When Ag1 Na5 Te3 (No. 156) (element: Ag) is calculated with PBEsol, harmonic, the minimum PBEsol ω$_{opt}$ at Γ (< 0 if imaginary) is 32 cm^-1, the ω$_{max}$(Γ) (PBEsol, no NAC) is 203 cm^-1, the minimum phonon wavenumber over wave vectors that double the unit cell (DFT-PBEsol, negative when imaginary) is 20 cm^-1, the most negative phonon frequency (PBEsol, 0 if no imaginary modes) is 0 cm^-1, the ω$_{max}$ (PBEsol phonons) is 206 cm^-1 and the average phonon frequency (PBEsol) is 114 cm^-1. We ran r2SCAN+U on rhombohedral LaFeO$_{3}$ (No. 167) and found that its ΔE$_{f}$ is -2.84 eV/atom. In the lab, LaFeO3 (Pnma) shows a formation enthalpy of -1351 kJ/mol (compiled experimental thermochemistry).